## Ba3AlO3NHF (Cmce, #64)
G0W0 from r²SCAN results
calculated G₀W₀ quasiparticle band gap: 5.70 eV

## CoAlF6 (Fm-3m, #225)
DFT (r2SCAN) results
formation energy: -2.96 eV per atom

## Zr2O3Se (P4/nmm)
r²SCAN+rVV10 results
density: 6.14 g/cm^3
energy relative to competing phases: 30 meV/atom
energy of cohesion: 7.08 eV per atom

## Bi2Ga4O9 (Pbam)
r²SCAN+rVV10 results
magnetization M: 0.00 μB/atom

## Y3Bi5O12 (I2_13, #199)
r²SCAN+U results
cell volume per atom: 16.5 A^3/atom

## Y3InN (Pm-3m, #221), (110) surface plane
DFT (r2SCAN) results
surface energy σ: 1.46 J/m²

## NiTi11O24 (Pmma)
DFT (r2SCAN) results
formation energy: -3.09 eV per atom

## Y2Rh6Si (Fm-3m, #225)
DFT (r2SCAN) results
cell volume per atom: 16.4 A^3/atom

## Ti6Ru6OsAl (R-3, #148), (07-72) surface plane
DFT (r2SCAN) results
work function: 3.89 eV

## ZnIn2SiN4 (Pmn2_1, #31), (110) surface plane
the study of adsorption in HSE06+D4 (starting from r²SCAN's structures) results
adsorption energy ΔE_O calculated with HSE06+D4: 2.04 eV
adsorption energy ΔE_S calculated with HSE06+D4: -1.02 eV
ΔE_O* − ΔE_S* at the HSE06-D4 level: 3.06 eV

## In3Ga8CmF36 (P321, #150)
DFT (r2SCAN) results
cell volume per atom: 12.8 A^3/atom

## MoTeSe (P-6m2, #187)
r²SCAN+rVV10 results
formation energy: -0.50 eV per atom

## SiC (P4_2/mnm, #136)
DFT (r2SCAN) results
cell volume per atom: 10.8 A^3/atom
observed: SiC (R3m): volume = 10.33 Å³/atom (diffraction)

## Y2Zr3N4 (R-3m, #166)
DFT (r2SCAN) results
formation energy: -1.68 eV per atom

## Ca11CdW2O12F12 (P1, #1)
derived from HSE06, and from the study of self-trapping (r²SCAN+rVV10, with the carrier's self-interaction removed), with any spin-orbit correction results
calculated conduction band minimum relative to the small hole polaron level, with any spin-orbit correction to E_g: 2.21 eV

## LiPb4GdTh6Cl36 (P3)
r²SCAN+rVV10 results
bulk modulus K: 20 GPa

## ordered HgIn0.5GaAl0.5S4 (C2, #5)
HSE06+D3 results
calculated E_g: 2.74 eV

## Ba3Ti3O6(BO3)2 (P-62m, #189), (10-11) surface plane
DFT (r2SCAN) results
remark: may be polar
surface energy σ: 1.22 J/m²

## Li2PbTeO6 (R-3, #148)
hybrid DFT (HSE06) results
calculated E_g: 3.39 eV

## BiGaTeO6 (P312)
hybrid DFT (HSE06) results
cell volume per atom: 12.8 A^3/atom

## Cr3B7O13Br (F-43c, #219)
r²SCAN+U results
bulk modulus K: 169 GPa

## Rb5Nb12O32 (P2/m, #10)
DFT (r2SCAN) results
formation energy: -2.82 eV per atom

## BaSrTiGeO6 (F-43m, #216)
DFT (r2SCAN) results
density: 6.16 g/cm^3
energy relative to competing phases: 56 meV/atom
energy of cohesion: 5.87 eV per atom

## Pt2Ga2Al (P-4c2, #116), (102) surface plane
RPBE results
ΔE_O (RPBE): -0.42 eV
RPBE adsorption energy of CO: -0.77 eV
E_ads(O) − E_ads(CO) (RPBE): 0.35 eV